Cd₂MgZnS₄ (P222₁)
functional: MACE-MPA-0 (machine-learned potential)
polycrystalline shear modulus in the Voigt-Reuss-Hill approximation: 19.56 GPa
VRH-averaged elastic modulus E: 52.53 GPa

BaPbHf₂O₆ (P4/mmm), +2.25% shear strain between [110] and [001]
functional: GGA-PBEsol
average electron effective mass: 0.85 m_0

InAlO3 (R32), +1.5% uniaxial strain along [1-100]
functional: GGA-PBEsol
mean transverse normal strain: -0.476 %

PbSn₄SeTe₄ (I4/mmm)
functional: LDA
V/N: 30 Å3/atom

ordered Hf₀.₅Ti₀.₅S₂ (I4̄m2), at 5 GPa
functional: GGA-PBE
V/N: 20 Å3/atom

rutile NiF2 (P42/mnm), +1.6% biaxial strain in the (001) plane, other dimensions held
functional: PBE+U
largest local magnetic moment (spin contribution): 1.774 μ_B
measured: unstrained NiF2 (rutile, P42/mnm): ordered moment = 2 μB (for Ni)

Rb₂Pd₃Se₄ (Fddd)
functional: RPBE
V/N: 32 Å3/atom

tetragonal WSi₂ (I4/mmm)
functional: PET-OMAD-S (machine-learned potential)
remark: without LO-TO splitting
highest phonon wavenumber at q = 0 (without LO–TO splitting): 425 cm-1
measured: WSi2 (I4/mmm): highest zone-centre phonon = 450 cm⁻¹ (film, Raman scattering)